{"formula": "SiGe4C3", "sg": "I-42m", "case": "+4.5% biaxial strain in the (100) plane", "xc": "PET-MAD-S 1.6 (machine-learned potential)", "volume [Å³/atom]": 14.8}
{"formula": "Zr3Pd2NiAl3", "sg": "P-62m", "case": "-1% uniaxial strain along [11-20]", "xc": "GGA-PBEsol", "volume [Å³/atom]": 16.7}
{"formula": "Ca3AsClBr2", "sg": "P4/mmm", "xc": "TM", "formation energy [eV/atom]": -2.00}
{"formula": "C8H6I4", "sg": "P-1", "case": "at 4.5 GPa", "xc": "SCAN", "mean electron effective mass [m_e]": 1.82}
{"formula": "GeSn3S6Te2", "sg": "P3m1", "case": "+3.38% shear strain between [11-20] and [1-100]", "xc": "r²SCAN+D3(BJ)", "energy relative to the unstrained cell [meV/atom]": 2.012, "shear stress [GPa]": 0.837}
{"formula": "Sr2Co3Sb4", "sg": "P-4m2", "xc": "GGA-PBEsol", "bulk modulus [GPa]": 73}
{"formula": "BeHgZn3Se5", "sg": "C2", "case": "C2 order with 50% unlike pairs", "xc": "PET-OMat-S (machine-learned potential)", "volume [Å³/atom]": 23.5}
{"formula": "BaMoF6", "sg": "R-3", "case": "+3.38% shear strain between [11-20] and [0001]", "xc": "GGA-PBEsol", "net magnetic moment [μB/atom]": 0.25}
{"formula": "LiSnNO", "sg": "Pmmn", "xc": "GGA-PBEsol", "mean electron effective mass [m_e]": 0.24}
{"formula": "GeH3BCl5NSi", "sg": "P21/m", "case": "at 3 GPa", "xc": "HSE12", "theoretical smallest direct gap [eV]": 6.752}
{"formula": "F", "sg": "Pbca", "xc": "r²SCAN+D3(BJ)", "remark": "doubtful: it relaxed to a cell whose proportions differ from the given one's by over 8%", "volume [Å³/atom]": 14.4}
{"formula": "LaAlSiO", "sg": "P63mc", "case": "at 7.5 GPa", "xc": "r²SCAN", "theoretical smallest direct gap [eV]": 1.234}
{"formula": "Sr3Ga2As4", "sg": "C2/c", "xc": "TASK", "theoretical smallest direct gap [eV]": 1.880}
{"formula": "Zr2PdSi2", "sg": "Immm", "case": "at 6 GPa", "xc": "r²SCAN", "longest distance from Pd to its first shell of neighbours [Å]": 2.410, "change in volume [%]": -3.408}
{"formula": "WMnAs", "sg": "P4/nmm", "xc": "LDA", "remark": "not the ground state; doubtful: it includes the strain energy of another functional's geometry", "formation energy [eV/atom]": 0.22}
{"formula": "Rh4NiCu5", "sg": "P3m1", "case": "on the lattice of Co4NiCu5", "xc": "r²SCAN", "net magnetic moment [μB/atom]": 0.11}
{"formula": "CuAlTe2", "sg": "Pm", "xc": "ωB97X", "theoretical smallest direct gap [eV]": 5.599, "measured": "CuAlTe2 (I-42d): band gap = 2.06 eV"}
{"formula": "1T-HfS2", "sg": "P-3m1", "case": "+2% uniaxial strain along [0001]", "xc": "HSE06+D3", "volume [Å³/atom]": 23.2}
{"formula": "AsNO", "sg": "Cc", "case": "on the lattice of PNO", "xc": "GGA-PBEsol", "hole mass (harmonic mean over directions) [m_e]": 1.387, "shear modulus (Hill average) [GPa]": 17.71, "Young's modulus (Hill average) [GPa]": 48.97, "Poisson's ratio (Hill average)": 0.383, "longitudinal speed of sound in a polycrystal [km/s]": 4.519}
{"formula": "LaCoSiP", "sg": "P4/nmm", "case": "on the lattice of LaIrSiP", "xc": "r²SCAN", "net magnetic moment [μB/atom]": 0.13}
{"formula": "ScAgZnAl", "sg": "F-43m", "case": "on the lattice of ScCuZnAl", "xc": "GGA-PBEsol", "density of states within about 0.2 eV of the Fermi level [states/eV per atom]": 0.281, "mean Fermi velocity [10⁵ m/s]": 8.157, "shear modulus (Hill average) [GPa]": 53.83, "Young's modulus (Hill average) [GPa]": 144.7, "elastic constant C11 [GPa]": 186.9, "elastic constant C12 [GPa]": 139.0}
{"formula": "TiMo2TaSi4", "sg": "Pmm2", "xc": "r²SCAN", "longest distance from Si to its first shell of neighbours [Å]": 3.123}
{"formula": "W", "sg": "Fm-3m", "xc": "r²SCAN", "volume [Å³/atom]": 16.3, "measured": "W (Im-3m): volume = 15.85 Å³/atom (298 K, diffraction)"}
{"formula": "Cu2SnGeO6", "sg": "Pmm2", "xc": "r²SCAN+D3(BJ)", "volume [Å³/atom]": 11.9}